{"formula": "VW", "sg": "Cmmm, no. 65", "xc": "r²SCAN", "cell volume per atom [Å³/atom]": 14.6}
{"formula": "Mg11O36PbZn24", "sg": "Fmm2, no. 42", "xc": "r²SCANh", "magnetization M [μB per atom]": 0.00}
{"formula": "mackinawite (FeS)", "sg": "P4/nmm, no. 129", "xc": "r²SCAN+rVV10", "bulk modulus K [GPa]": 33, "experimental value": "FeS (P-62c): bulk modulus 73 GPa (300 K, compression data)"}
{"formula": "BiNi2Te2", "sg": "P63/mmc", "xc": "optB86b-vdW", "E_form [eV per atom]": -0.17}
{"formula": "Ba3O7Pb2", "sg": "I4/mmm, no. 139", "xc": "HSE", "calculated smallest direct gap [eV]": 1.92}
{"formula": "Hg8RuTe12Zn3", "sg": "P1, no. 1", "xc": "r²SCAN+rVV10", "theoretical density [g/cm³]": 7.38, "decomposition energy (negative if stable) [meV atom⁻¹]": 104, "cohesive energy E_c [eV per atom]": 2.16, "DOS at E_F [per eV per atom]": 0.12}
{"formula": "AgAl3As2Te2", "sg": "P-4m2, no. 115", "xc": "a search for surface states (r²SCAN)", "calculated in-gap extent of unoccupied surface states below the bulk CBM [eV]": 0.00, "calculated in-gap extent of occupied surface states above the bulk VBM [eV]": 0.00, "calculated portion of the bandgap spanned by surface states [eV]": 0.00}
{"formula": "CTa3", "sg": "R-3m, no. 166", "xc": "GGA-PBEsol", "E_form [eV per atom]": -0.40}
{"formula": "ordered Mg0.5Zn0.5O", "sg": "I4_1/amd, no. 141", "xc": "r²SCAN", "E_form [eV per atom]": -2.26}
{"formula": "GaOZr3 (010) surface", "sg": "Cmcm, no. 63", "xc": "r²SCAN", "surface formation energy [J/m^2]": 1.62}
{"formula": "LiPdAg3", "sg": "I4mm", "xc": "r²SCAN+rVV10", "theoretical density [g/cm³]": 9.43, "decomposition energy (negative if stable) [meV atom⁻¹]": 39, "cohesive energy E_c [eV per atom]": 3.23, "DOS at E_F [per eV per atom]": 0.25}
{"formula": "Ca7Ge3N2", "sg": "I4/mmm, no. 139", "xc": "HSE", "calculated band gap E_g [eV]": 0.00}
{"formula": "PTbTi", "sg": "P4/nmm, no. 129", "xc": "r²SCAN", "cell volume per atom [Å³/atom]": 19.0}
{"formula": "beta-Ge3N4", "sg": "P63/m", "xc": "r²SCAN", "E_form [eV per atom]": -0.16, "experimental value": "Ge3N4 (phase not stated): formation enthalpy -0.099 eV/atom (298 K)"}
{"formula": "FeSi-type GaPd (100) surface", "xc": "RPBE", "E_ads(H) from RPBE [eV]": 0.32}
{"formula": "Y3Ni6Ge2", "sg": "Im-3m", "xc": "r²SCAN", "bulk modulus K [GPa]": 122}
{"formula": "ordered Ga0.2Al0.8Sb (11-20) surface", "sg": "R3m, no. 160", "xc": "r²SCAN", "surface formation energy [J/m^2]": 0.63}
{"formula": "AuCdCsS2", "sg": "Cmme, no. 67", "case": "neutral cadmium vacancy, Cd-rich conditions", "xc": "r²SCANh", "E_f [eV]": 3.20}
{"formula": "BaMg6O17P4", "sg": "R-3m, no. 166", "xc": "r²SCAN", "magnetization M [μB per atom]": 0.00}
{"formula": "BaSn3O4", "sg": "P-62c", "xc": "HSE", "minimum vertical separation between the two lowest conduction bands near the CBM (HSE06, up to 5 eV) [eV]": 0.09}
{"formula": "La(HCO2)3", "sg": "R3m, no. 160", "xc": "r²SCAN", "magnetization M [μB per atom]": 0.00}
{"formula": "Fe2O6W", "sg": "P4_2/mnm, no. 136", "xc": "r²SCAN+U", "magnetization M [μB per atom]": 0.00}
{"formula": "Co8NaNb8O48Sr15 (111) surface", "sg": "F-43m, no. 216", "case": "NSP calculation", "xc": "r²SCAN+U", "surface formation energy [J/m^2]": 1.77}
{"formula": "Mn3O6Te", "sg": "R-3, no. 148", "xc": "HSE", "magnetization M [μB per atom]": 0.00}
{"formula": "CdCu2S2SnTe2 (010) surface", "sg": "Fmm2, no. 42", "xc": "r²SCAN", "surface formation energy [J/m^2]": 0.29}
{"formula": "Ba7Bi16CaO48", "sg": "P-31m, no. 162", "xc": "r²SCAN", "calculated band gap E_g [eV]": 1.85}
{"formula": "Mg8O16V5", "sg": "C2/m, no. 12", "xc": "r²SCAN+U", "remark": "the magnetic order is undecided", "largest site-resolved magnetic moment [μB]": 1.52, "spontaneous magnetization [T]": 0.12}
{"formula": "AlFe6Ga2", "sg": "C2/m, no. 12", "xc": "r²SCAN", "calculated band gap E_g [eV]": 0.00}
{"formula": "Ga3Tb2Zn2 (111) surface", "sg": "Cmcm, no. 63", "xc": "r²SCAN", "surface formation energy [J/m^2]": 1.29}
{"formula": "Cd2GaLiS4", "sg": "I-42m, no. 121", "xc": "r²SCAN", "theoretical density [g/cm³]": 3.93, "decomposition energy (negative if stable) [meV atom⁻¹]": 6, "cohesive energy E_c [eV per atom]": 3.28}
{"formula": "HfN5Y4 (31-2) surface", "sg": "C2/m, no. 12", "case": "slab: large", "xc": "BEEF-vdW, on RPBE's structures", "E_ads(H) from BEEF-vdW [eV]": -0.10}
{"formula": "La2O4Zn", "sg": "Pnma, no. 62", "case": "bromine interstitial defect", "xc": "r²SCAN", "effective volume of one added bromine atom [Å3]": 17.4, "Br-induced change in net cell magnetic moment (one atom added) [μB]": 1}